Computed values

crystal, symmetry, system, method, result, lab value
trigonal SnGePb4, P-3m1, at 2 GPa, DFT-PBEsol, DOS near EF (about ±0.4 eV) 0.277 states/eV per atom, -
tetragonal Y2Cu4As5, I4/mmm, -, DFT-HSE06, DOS near EF (about ±0.4 eV) 0.245 states/eV per atom, -
orthorhombic Pt2Al, Pnma, -, MN12-SX, DOS near EF (about ±0.4 eV) 0.265 states/eV per atom, -
triclinic Pd6CuAuIn2, P-1, +0.8% isotropic strain within the (001) plane, DFT-HSE06, DOS near EF (about ±0.4 eV) 0.278 states/eV per atom; strain energy per atom 1.683 meV atom⁻¹; mean in-plane stress (negative in compression) 2.011 GPa, -
YNi4B, P6/mmm, at 7.5 GPa, DFT-r2SCAN, DOS near EF (about ±0.4 eV) 0.524 states/eV per atom, -
monoclinic Pt2Co3Ni2Al7, P2/m, -, PBEsol+SOC, DOS near EF (about ±0.4 eV) 0.517 states/eV per atom; highest spin moment of any atom 0.534 μB; largest absolute orbital contribution to an atom's magnetic moment 0.022 μB, -
orthorhombic MnCoNi14, Amm2, uniaxially strained by -1.2% along [010], DFT-HSE06, DOS near EF (about ±0.4 eV) 0.311 states/eV per atom; near-EF spin polarization -26.23 %; highest spin moment of any atom 3.821 μB, -
LaWO4, C2/c, +1% biaxial strain in the (010) plane, DFT-PBEsol, DOS near EF (about ±0.4 eV) 0.456 states/eV per atom; strain energy per atom 1.821 meV atom⁻¹; mean in-plane stress (negative in compression) 2.128 GPa, -
Hg4Sn2S3Te3, P3m1, -, mTASK, DOS near EF (about ±0.4 eV) 0.252 states/eV per atom, -
monoclinic VAu4, C2/m, +2% isotropic strain within the (100) plane, DFT (LDA), DOS near EF (about ±0.4 eV) 0.804 states/eV per atom; highest spin moment of any atom 2.134 μB, "unstrained VAu4 (I4/m): ordered moment = 1 μB (for V, pulsed-field magnetization)"
orthorhombic TiMo2Co, Imm2, up-up-down-down antiferromagnetic order, DFT (LDA), DOS near EF (about ±0.4 eV) 1.081 states/eV per atom; highest spin moment of any atom 0.860 μB; ΔE with respect to the parallel-spin start -2.947 meV per Co atom, -
orthorhombic Zr2TiCo2Si3, Cmc21, -, r²SCAN+rVV10, DOS near EF (about ±0.4 eV) 0.727 states/eV per atom, -
Ba3CaIr2O8, P-3m1, -, DFT-PBEsol, DOS near EF (about ±0.4 eV) 0.401 states/eV per atom; near-EF spin polarization -0.57 %; highest spin moment of any atom 0.055 μB, -
rhombohedral Hf2Nb2WC5, R3m, at 6 GPa, DFT-r2SCAN, DOS near EF (about ±0.4 eV) 0.272 states/eV per atom, -
tetragonal VIrGe, P-42m, lattice parameters set to TaIrGe values, BLYP, DOS near EF (about ±0.4 eV) 0.528 states/eV per atom, -
trigonal Hf4S2Se5Te, P3m1, -, DFT (LDA), DOS near EF (about ±0.4 eV) 0.169 states/eV per atom, -